{"formula": "TiPdGe", "sg": "Pnma", "xc": "r²SCAN", "calculated density [g/cm3]": 8.12, "decomposition energy ΔEd (compound minus competing phases) [meV/atom]": -77, "cohesive energy (E_coh) [eV/atom]": 4.96, "electronic density of states at the Fermi level N(EF) [per eV per atom]": 0.11}
{"formula": "cubic Laves phase NaPt2", "case": "(111) slab", "xc": "r2SCAN+rVV10", "E_surf [J/m2]": 1.5}
{"formula": "Ni3Bi2S2", "sg": "C2/m", "xc": "r²SCAN", "mean atomic volume [Å^3/atom]": 18, "measured": "volume = 18.28 Å³/atom (diffraction)"}
{"formula": "GaRhF6", "sg": "R-3", "xc": "r2SCAN, with faces that PET-OMat relaxed and DFT didn't", "nanoparticle formation energy at a size of 5 nm, from slabs relaxed only with a machine-learned interatomic potential [eV/atom]": -2.265}
{"formula": "Pa3O6Cl", "sg": "R-3m", "case": "(0001) surface", "xc": "GGA-PBE", "WF [eV]": 5.3}
{"formula": "YWN3", "sg": "Ima2", "xc": "r²SCAN", "calculated energy gap [eV]": 1.3}
{"formula": "CaC2-type yttrium dicarbide", "xc": "GGA-PBE", "calculated density [g/cm3]": 4.48, "decomposition energy ΔEd (compound minus competing phases) [meV/atom]": 63, "cohesive energy (E_coh) [eV/atom]": 6.85, "electronic density of states at the Fermi level N(EF) [per eV per atom]": 0.26, "measured": "density = 4.53 g/cm³ (tetragonal, theoretical), cohesive energy = 6.81 eV per atom (tetragonal, atomization energy from thermochemical data at 298 K)"}
{"formula": "Co2PtCu", "sg": "R-3m", "xc": "r²SCAN", "decomposition energy ΔEd (compound minus competing phases) [meV/atom]": 18, "electronic density of states at the Fermi level N(EF) [per eV per atom]": 0.49}